Calculations on orthorhombic LiMoO2(PO4) in Pna21, #33 with r2SCAN yield a volume of 10.7 Å³/atom. As measured, LiMoO2(PO4) (P21/c) has a volume of 12.47 Å³/atom (293 K, diffraction).
Calculations on triclinic barium scandium rhodium fluoride Ba8ScRh7F40 in P-1, #2 with r2SCAN yield a volume of 14.3 Å³/atom.
Calculations on monoclinic strontium hafnium sulfide Sr2Hf3S8 in C2/m, #12 with r2SCAN yield a volume of 25.6 Å³/atom.
With r2SCAN+rVV10, we obtain for strontium vanadate fluorapatite (SVAP) a volume of 15.1 Å³/atom.
With r2SCAN+rVV10, we obtain for AlB2-type hafnium diboride (nonmagnetic calculation) a volume of 9.8 Å³/atom. When HfB2 (P6/mmm) is measured, the volume is 9.90 Å³/atom (diffraction).
With r2SCAN, we obtain for tetragonal lanthanum vanadate a volume of 15.2 Å³/atom. Experiment gives LaVO4 (P21/c) a volume of 13.91 Å³/atom (diffraction).
Calculations on orthorhombic dysprosium osmium boride DyOsB2 in Pnma, #62 with r2SCAN yield a volume of 12.4 Å³/atom.
Calculations on W2OsAl2 in I4/mmm with r2SCAN yield a volume of 14.8 Å³/atom.